Within HSE06+D3, cubic perovskite CsCaCl3 (Pm-3m) is found to have a computed least direct gap of 7.09 eV.
Within optB88-vdW, chalcopyrite CuAlTe₂ is found to have a lattice constant a of 6.089 Å and a lattice constant c of 12.099 Å. Measurements on it find a = 5.976, c = 11.8 Å (chalcopyrite, 298 K).
Within PET-OMat (a learned potential that was trained on PBE), at its own relaxed structure and not DFT's, C15 YIr2 (Fd-3m) is found to have a volume of 18.1 Å³ per atom. As measured, YIr2 (Fd-3m) has a volume of 17.58 Å³/atom (diffraction).
Within PBE, wurtzite ZnO (remark: of the electrons alone, at long wavelengths) is found to have a refractive index of 2.29 and a birefringence of 0.0129. Experimentally, it has a refractive index of 1.99 (powder, at 589 nm, average index) and a size of the birefringence of 0.016 (hexagonal, at 589 nm).
Within r2SCAN, CeRhAs (Pnma) is found to have a bulk modulus of 110 GPa. Experimentally, CeRhAs (Pnma) has a bulk modulus of 70 GPa (250 K, synchrotron powder XRD in a diamond anvil cell to 2.5 GPa).
Within HSE06+D3, BiCu₃S₃ (P2₁2₁2₁) is found to have a computed least direct gap of 1.83 eV. Experiment gives BiCu3S3 (P212121) a smallest direct gap of 1.18 eV (film, 80 K, optical absorption onset).
Within PET-MAD (a learned potential that was trained on r2SCAN), at its own relaxed structure and not DFT's, Ca₃WO₆ (P2₁/c) is found to have a formation energy of -3.06 eV per atom. In the lab, it shows a formation enthalpy of -2930.5 kJ/mol (298 K).
tetragonal SrC₂ was studied in RPBE, where its volume equals 20.1 Å³ per atom. As measured, SrC2 (I4/mmm) has a volume of 19.09 Å³/atom (diffraction).
Heusler Ru₂HfSn (Fm-3m) was studied in PBE, where its formation energy equals -0.59 eV per atom.
LiCrGe₂O₆ (P2₁/c) was studied in HSEsol, where its lattice constant a equals 9.445 Å, its lattice constant b equals 8.659 Å, its lattice constant c equals 5.306 Å and its cell angle β equals 103.05 degrees. In experiments on it, a = 9.792, b = 8.715, c = 5.335 Å (monoclinic pyroxene, low-temperature, 2 K, neutron powder diffraction, on the paper's own axes).
α-SrTa₂O₆ (with r2SCAN cell and atomic positions) was studied in r2SCANh, where its computed least direct gap equals 4.66 eV. Experiment gives it a band gap of 4.4 eV (orthorhombic).
Within optB88-vdW, inverse spinel MgFe₂O₄ (Imma) is found to have a lattice constant a of 5.889 Å, a lattice constant b of 5.977 Å and a lattice constant c of 8.304 Å.
BaNd2ZnO5 (I4/mcm) was studied in PBEsol (remark: 4f levels left out), where its computed band gap equals 2.94 eV.
BaGd2ZnO5 (Pnma) was studied in PBEsol, where its static dielectric constant equals 23.8. Experiment gives it a static permittivity of 17.2 (ceramic, at 9.8 GHz).
Within LDA, CaZn2N2 (P-3m1) is found to have a volume of 11.6 Å³ per atom.
T′-Nd₂CuO₄ (I4/mmm) was studied in PBEsol, where its lattice constant a equals 3.922 Å and its lattice constant c equals 12.203 Å. As measured, Nd2CuO4 (I4/mmm) has a = 3.943, c = 12.155 Å (X-ray powder diffraction).
stannite Cu₂ZnGeSe₄ (I-42m) was studied in rev-vdW-DF2, where its lattice constant a equals 5.619 Å and its lattice constant c equals 11.254 Å. Experimentally, Cu2ZnGeSe4 (I-42m) has a = 5.606 Å (reported as stannite, Cu/Zn disorder likely, X-ray diffraction).
pyrite-type RuS₂ (Pa-3) (with r2SCAN cell and atomic positions) was studied in PBE0, where its computed band gap equals 2.43 eV. Experimentally, it has a band gap of 1.3 eV (pyrite, indirect, approximate, optical absorption).
Within r2SCAN, cubic Laves phase NbCr₂ is found to have a formation energy of 0.15 eV per atom. Experimentally, it has a formation enthalpy of -8.701 kJ/mol, or -0.03006 eV/atom (drop solution calorimetry).
paraelectric SbSI (Pnma) was studied in LDA, where its electronic permittivity equals 12.1. As measured, SbSI (phase not stated) has an electronic permittivity of 10 (along c, 295 K).
Within r2SCAN+D4, BaMn₂Sb₂ (I4/mmm) is found to have a formation energy of -0.76 eV per atom.
Within LAK, InSb₂S₄Cl (C2/m) is found to have a computed least direct gap of 1.94 eV. As measured, it has a band gap of 1.8 eV (UV-vis diffuse reflectance).
Cr3Si-type Mo₃Si was studied in optB88-vdW, where its lattice constant a equals 4.913 Å. In the lab, it shows a = 4.889 Å (β-W type).
Heusler Ru₂TiSi was studied in HSE06, where its formation energy equals -1.18 eV per atom.
Within r2SCAN+rVV10, Cs₃Bi₂Br₉ perovskite is found to have a computed least direct gap of 2.78 eV. In experiments on Cs3Bi2Br9 (P-3m1), the band gap is 2.5 eV.
Tl2TeI6 (P21/c) was studied in AM05, where its volume equals 42.3 Å³ per atom. Measurements on Tl2TeI6 (P21/c) find a volume of 40.12 Å³/atom (diffraction).
rhombohedral perovskite LaAlO₃ was studied in PET-MAD, Reuss's bound at 300 K, on a structure that the potential relaxed and DFT didn't, where its bulk modulus equals 173 GPa. In the lab, it shows a bulk modulus of 195.8 GPa (average of Carpenter et al.'s measured elastic constants).
mixed-valence perovskite CsAuI₃ (geometry: r2SCAN-rVV10) was studied in HISS, where its computed band gap equals 0.90 eV. Measurements on it find a band gap of 1.06 eV (powder, optical absorption edge).
Within PBE, hexagonal FeGe (P6/mmm) is found to have a formation energy of -0.13 eV per atom.
Within BLYP, orthorhombic NdFeO₃ is found to have a lattice constant a of 5.787 Å, a lattice constant b of 7.872 Å and a lattice constant c of 5.519 Å. In experiments on it, a = 5.584, b = 7.764, c = 5.453 Å (powder XRD, on the paper's own axes).
Within PBE0, CsYHgSe₃ (Cmcm) is found to have a computed band gap of 2.98 eV. Measurements on it find a band gap of 2.54 eV (orthorhombic, single crystal, (001) face, measured on (001) crystal face).
thortveitite-type Mn₂P₂O₇ was studied in B3LYP, where its computed least direct gap equals 5.50 eV.